DFT results

According to r2SCAN+rVV10, matlockite-type FIPb has an average volume per atom of 26 Å³ per atom. Experiment gives it a volume of 26.33 Å³/atom (293 K, diffraction).